evGW0@r2SCAN run on PdCdF6 [R-3] finished: theoretical lowest direct bandgap = 5.620 eV
r²SCAN run on TaNb2Mo2Rh [I4mm] finished: N(E) within ~0.4 eV of E_F = 0.648 states/eV per atom
v2-sregTM run on Hf3NbCN3 [P3m1], same cell size and shape as Hf3ZrCN3 finished: N(E) within ~0.2 eV of E_F = 0.237 states/eV per atom
HSE run on Ta2O5 [Pmmn], at 10 GPa finished: atomic volume = 13.2 Å3/atom; vs observed: Ta2O5 (Pmmm) at ambient pressure: volume = 12.73 Å³/atom (diffraction)
rVV10 run on SnSc4Se7 [P-3m1] finished: theoretical lowest direct bandgap = 1.240 eV
PET-MAD-S 1.6+D3(BJ) (machine-learned potential) run on CaYAgSSe2 [Cmcm] finished: frequency of the lowest Γ-point optical mode (negative values denote imaginary frequencies) = 53.74 cm^-1
MACE-MPA-0 (machine-learned potential) run on Au9InSb2 [P-3m1] finished: second-order elastic constant C44 = 8.11 GPa, Poisson's ratio ν_H in the Hill approximation = 0.482, polycrystalline longitudinal sound velocity = 2.679 km/s, transverse acoustic velocity v_T in polycrystalline form = 0.501 km/s, Debye temperature (elastic) = 63.16 K
MS0 run on Sb4AsPS4 [Cm] (remark: doubtful: it includes the strain energy of another functional's geometry) finished: ΔE_f = -0.11 eV per atom